MgAl2Te2Se2 (P1) by HSE => electronic permittivity 5.67, refractive index 2.38, birefringence 0.065, reflectance below the gap 0.167, electronic polarisability 29.2 Å³ per formula unit
RhAsP (P2_1/c), conduction electrons by HSE06 + spin-orbit coupling => highest power factor over relaxation time (300 K) 39 ×10¹⁰ W/(m K² s), highest power factor over relaxation time (600 K) 80 ×10¹⁰ W/(m K² s), highest power factor over relaxation time (900 K) 100 ×10¹⁰ W/(m K² s)
alpha-cristobalite GeO2 (P4_12_12), absolute temperature 300 K by r²SCAN => lattice thermal conductivity 6.7 W/(m K), isotopically pure lattice thermal conductivity 6.8 W/(m K), lattice thermal conductivity in 100 nm grains 4.8 W/(m K), lattice thermal diffusivity 3.4 mm²/s, isochoric heat capacity 1.97 MJ/(m³ K), heat capacity weighted anharmonic linewidth percent of frequency 2.0 [experiment: GeO2 (P42/mnm): thermal conductivity 52.9 W/(m K) (film, 1100 nm, along c, 300 K, time-domain thermoreflectance)]
AgAlTeS (Cc) by r2SCAN and r2SCAN+rVV10 (remark: signs depend on the cell's orientation) => electrons' part of the Pockels coefficient (r42) -1.61 pm/V, electrons' part of the Pockels coefficient (r51) 1.44 pm/V, electrons' part of the Pockels coefficient (r13) 1.37 pm/V, electrons' part of the Pockels coefficient (r23) -1.53 pm/V, electrons' part of the Pockels coefficient (r53) 1.30 pm/V, electrons' part of the Pockels coefficient (r31) 1.30 pm/V